{"formula": "TlSnBrF₂", "sg": "Ima2", "xc": "an optimally tuned hybrid with spin-orbit coupling", "theoretical band gap [eV]": 4.07}
{"formula": "Tl₂HfF₆", "sg": "R3m", "xc": "r2SCAN", "electronic permittivity": 2.36, "lowest optical vibration at Γ [cm⁻¹]": -66, "highest vibration at Γ, with the longitudinal shift [cm⁻¹]": 598}
{"formula": "Zn₂PCl", "sg": "Pna2₁", "xc": "r2SCAN+rVV10", "formation energy [eV per atom]": -0.67}
{"formula": "Lu₂PI₂", "sg": "P3̄m1", "xc": "r2SCAN+rVV10", "exfoliation energy [meV/Å²]": 15.7}
{"formula": "K₂Bi₂Ta₂WO₁₂", "sg": "Pc", "case": "spin-paired calculation", "xc": "r2SCAN", "volume [Å³ per atom]": 13.5}
{"formula": "Rb₂SrHgSb₂", "sg": "Pmc2₁", "xc": "r2SCAN+rVV10", "magnetic moment [μB per atom]": 0.00}
{"formula": "Li₄Ta₂O₅", "sg": "Pmma", "xc": "r2SCAN+rVV10", "formation energy [eV per atom]": -2.36}
{"formula": "LiTcSn₄", "sg": "I4/mcm", "xc": "r2SCAN+rVV10", "width of the hyperbolic range of photon energy [eV]": 0.00, "chroma C*": 5, "lightness L*": 75, "redness a*": -2, "yellowness b*": -4, "least plasma energy over polarisations [eV]": 2.86}
{"formula": "Mg₂P₂Se₆", "sg": "R3̄", "xc": "HSE06+D3", "magnetic moment [μB per atom]": 0.00}
{"formula": "ErOBr", "sg": "P4/nmm", "case": "temperature: 300", "xc": "r2SCAN+rVV10", "lattice thermal conductivity in r2SCAN with dispersion forces at 300 K in the best direction [W/(m K)]": 9.6, "mean lattice thermal conductivity with one isotope of each element at 300 K by the Boltzmann equation in r2SCAN [W/(m K)]": 6.78, "share of the heat-carrying phonons' scattering that is by four-phonon collisions at 300 K by the Boltzmann equation in r2SCAN [%]": 13, "free path beyond which half of the heat is carried at 300 K by the Boltzmann equation in r2SCAN [nm]": 15.0}
{"formula": "SrPtS", "sg": "Pnma", "xc": "r2SCAN+rVV10", "formation energy [eV per atom]": -1.35}
{"formula": "ZrO₂ (zirconium oxide)", "sg": "Pbcm", "measured": "ZrO2 (monoclinic, P21/c): highest zone-centre phonon 753 cm⁻¹ (powder, Raman spectroscopy)", "xc": "r2SCAN", "remark": "without LO-TO splitting", "highest zone-center phonon [cm⁻¹]": 732}